Simulation summary

monoclinic Y₅Co₄Al₃ [#6] was studied in r2SCAN, where its largest atomic moment equals 1.43 μB, its magnetisation equals 0.00 T and its size of the spin polarisation at Fermi level equals 5 %.
hexagonal YV₇O₁₉ [#186] was studied in an optimally tuned hybrid (PBE-based), where its tuned share of exact exchange at short range equals 22.6 % and its spread of the Wannier function that it's tuned on equals 1.08 Å².
orthorhombic CsBe₃Si₅P₉ [#17] was studied in r2SCAN+rVV10, where its shear modulus equals 52 GPa and its Young's modulus equals 129 GPa.
TaPt [Pmma] was studied in PBEsol, where its bulk modulus equals 270 GPa.
rhombohedral In₂TeSe₂ [#160] (start: HSE06) was studied in G₀W₀@HSE06, where its least direct gap by G0W0 from HSE06 equals 0.60 eV and its excess of the least direct gap over the band gap by G0W0 from HSE06 equals 0.00 eV.
Within r2SCAN+rVV10, the tetragonal BeCdSn₂As₄(112) surface [#121] (remark: may be polar) is found to have a surface energy of 0.93 J/m².
Within r2SCAN, triclinic KLa₂CuMo₄O₁₆ [#1] is found to have a magnetic moment of 0.00 μB per atom.
Within an estimate of Ce³⁺'s light (PBEsol ΔSCF and a learned potential's force constants, scaled to measurement), tetragonal Cs₂CaH₂F₂ [#139] is found to have an estimated energy of Ce³⁺'s 5d-4f emission of 3.04 eV.